First-principles data

With DFT (LDA), we obtain for Ni3(BO3)2 in Pnnm a mean atomic volume of 8.5 Å³ per atom. In the lab, Ni3(BO3)2 (Pnnm) shows a volume of 9.07 Å³/atom (diffraction).
Calculations on alpha-anhydrous borax in P-1, triclinic with HSE06+D3 yield a mean atomic volume of 11.0 Å³ per atom. When Na2B4O7 (P-1) is measured, the volume is 11.34 Å³/atom (298 K, diffraction).
With HSEsol, we obtain for Fe7C3 in Pnma a mean atomic volume of 9.2 Å³ per atom. When it is measured, the volume is 9.31 Å³/atom (diffraction).
Calculations on Cs2Ba3(P2O7)2 in P2_12_12_1, orthorhombic with DFT-PBE yield a mean atomic volume of 18.5 Å³ per atom. Measurements on Cs2Ba3(P2O7)2 (P212121) find a volume of 17.60 Å³/atom (296 K, diffraction).
Calculations on LaRh in Cmcm, orthorhombic with revTPSS yield a mean atomic volume of 23.0 Å³ per atom.
Calculations on livingstonite (HgSb4S8) with HSE06+D3 yield a mean atomic volume of 22.7 Å³ per atom. When it is measured, the volume is 24.64 Å³/atom (diffraction).
Calculations on NaBaP3O9 in P2_12_12_1, orthorhombic with LAK yield a mean atomic volume of 14.0 Å³ per atom. Measurements on NaBaP3O9 (P212121) find a volume of 14.02 Å³/atom (diffraction).
With AM05, we obtain for Nb4AlC3 MAX phase a mean atomic volume of 12.7 Å³ per atom.